{"formula": "CsPdS3U", "sg": "Cmcm", "xc": "DFT-HSE06", "computed smallest direct gap [eV]": 1.24}
{"formula": "La2NiPb3Pt2Yb", "sg": "Amm2", "xc": "DFT-r2SCAN", "volume per atom [Å^3/atom]": 23.6}
{"formula": "Cu3STe3V", "sg": "R3m", "xc": "DFT-r2SCAN", "band gap pressure coefficient [meV/GPa]": -10.1, "computed bandgap volume deformation potential αV [eV]": 0.38, "computed aV (lowest direct gap) [eV]": -0.03, "bulk modulus −V(∂P/∂V) [GPa]": 37.6}
{"formula": "Ca2Cl2O2", "sg": "C2/m", "xc": "r2SCAN+rVV10", "enthalpy of formation [eV atom⁻¹]": -2.49}
{"formula": "Lu3Y5O12", "sg": "P1", "xc": "DFT-HSE06", "computed band gap Eg [eV]": 5.56}
{"formula": "Ag3PuBr7", "sg": "Cm", "xc": "r2SCAN+U", "mean Bader atomic volume of silver [Å^3]": 24.2, "mean Bader atomic volume of plutonium [Å^3]": 19.5, "mean Bader atomic volume of bromine [Å^3]": 37.5}
{"formula": "F5Fr3Pd", "sg": "P4/mbm", "xc": "DFT-r2SCAN", "minimum Pd–F interatomic distance [Å]": 1.97, "minimum Fr–F interatomic distance [Å]": 2.97}
{"formula": "BaCoH6K", "sg": "F-43m", "xc": "DFT-r2SCAN", "enthalpy of formation [eV atom⁻¹]": -0.47}
{"formula": "IrSn3Sr", "sg": "I4mm", "xc": "DFT-r2SCAN", "CIE 1976 lightness": 77, "a* coordinate in CIELAB color space": 1, "CIELAB yellow-blue coordinate b*": 1, "C*ab": 1}
{"formula": "O14Ti11", "sg": "P-1", "xc": "r2SCAN+U", "electron effective mass along [1−10] [m₀]": 0.35, "effective electron mass at 4° to the [110] direction [m₀]": 33}
{"formula": "Ga6LaMn", "sg": "P4/mmm", "xc": "DFT-r2SCAN", "remark": "metallic, and in good metals electrons carry most of the heat", "ratio of bulk modulus to shear modulus": 3.50, "longitudinal sound velocity [km s⁻¹]": 3.92, "transverse sound velocity [km s⁻¹]": 1.78, "average elastic wave velocity vm [km s⁻¹]": 2.01, "θ_Debye [K]": 224, "theoretical minimum κL [W/m-K]": 0.59}
{"formula": "AgAlZn4", "sg": "F-43m", "xc": "DFT-r2SCAN", "CIE 1976 lightness": 92, "a* coordinate in CIELAB color space": -2, "CIELAB yellow-blue coordinate b*": 0.00, "C*ab": 2}
{"formula": "AcCl6CsTl2", "sg": "R3", "xc": "r2SCAN+rVV10", "minimum Ac–Cl interatomic distance [Å]": 2.88, "minimum Tl–Cl interatomic distance [Å]": 3.12, "minimum Cs–Cl interatomic distance [Å]": 3.35}
{"formula": "ordered Cs1.5K0.5Po", "sg": "P-4m2", "xc": "r2SCAN+rVV10 shifted to the HSE06 gap", "refractive index perpendicular to the c axis at 589 nm": 2.16, "refractive index at 589 nm for light polarized along c": 2.17}
{"formula": "P2SSnTi4", "sg": "P-6m2", "xc": "DFT-r2SCAN", "bare Drude plasma energy [eV]": 3.22, "lowest unscreened intraband plasma energy over electric-field directions [eV]": 2.26, "lowest plasmon energy ħω_pl [eV]": 19.25, "LSPR quality factor −ε′/ε″ (λ = 633 nm)": 0.24, "solar energy absorption of an opaque layer [%]": 44, "daylight transmittance of a 10 nm film [%]": 31}
{"formula": "KLaS2", "sg": "P63/mmc", "xc": "r2SCAN+rVV10", "computed band gap Eg [eV]": 2.90, "observed": "KLaS2 (R-3m): band gap 3.82 eV (doped, band edge in photoluminescence excitation)"}